DFT-PBE gives cubic BaCl2 (Fm-3m) a shear modulus (Hill average) of 11.77 GPa, a Young's modulus (Hill average) of 31.18 GPa, an elastic constant C11 of 51.45 GPa, an elastic constant C12 of 18.85 GPa, an elastic constant C44 of 9.44 GPa and a Poisson's ratio (Hill average) of 0.325.
PBE+D3 gives an atomically thin sheet of BiSbSTe2 (two layers, turned 180°, Te over S) (remark: doubtful) an electron affinity of 4.32 eV.
r2SCAN+SOC gives an atomically thin sheet of ScGe2SbS5 (remark: doubtful) an ionization potential of 6.48 eV.
DFT-PBE predicts that AlGaP2 (P-4m2, no. 115) (3 + 3 superlattice) has a density of 3.158 g/cm³, a mean distance to the nearest neighbour of 2.383 Å, a lattice constant a of 3.895 Å, a lattice constant c of 16.50 Å, a mean distance from Ga to its 4 nearest neighbours of 2.385 Å and a mean distance from Al to its 4 nearest neighbours of 2.383 Å.
optB88-vdW predicts that NbMo3 (P4/mmm, no. 123) has an elastic constant C33 of 421.9 GPa, an elastic constant C44 of 83.63 GPa and a highest zone-centre vibration of the computed cell of 249.9 cm⁻¹.
PBE+D3 gives an atomically thin sheet of InSbTe3 (two layers, parallel, Te over a deeper Te) (remark: doubtful: the gap is so narrow that the bands may be crossed or inverted) a computed smallest direct gap of 0.625 eV.
r2SCAN+D3(BJ) gives an atomically thin sheet of Ti2Te2P (two layers, parallel, Te over P) a lattice constant a of 3.623 Å, a mean distance to the nearest neighbour of 2.593 Å, a height between the outermost atoms of 15.95 Å and a spacing of the two layers' centres of 9.672 Å.
DFT-PBE gives RuPd (R-3m, no. 166) (1 + 1 superlattice) a density of states within about 0.4 eV of the Fermi level of 1.393 states/eV per atom, a Drude plasma energy (mean over directions) of 7.263 eV, a Drude plasma energy (in the basal plane) of 7.230 eV, a Drude plasma energy (along c) of 7.329 eV, a resistivity times mean free path, ρλ (mean over directions) of 4.878 10⁻¹⁶ Ω m² and a resistivity times mean free path, ρλ (in the basal plane) of 5.040 10⁻¹⁶ Ω m².
PBE+D3(BJ) gives a sheet of HfSSe (two layers, parallel, S over Hf) a binding energy of the two layers of 0.351 J/m².
DFT (LDA) gives an atomically thin sheet of NiSO (remark: doubtful) an ionization potential of 5.76 eV.
DFT-PBE gives tetragonal PbTiO3 (P4mm) a volume of 14.1 Å³ per atom. Measurements on PbTiO3 (P4mm) find a volume of 12.66 Å³/atom (90 K, diffraction).
PET-OMat-S (machine-learned potential) predicts that TiWV2O8 (P2) (2 + 2 superlattice) has a volume of 11.1 Å³ per atom.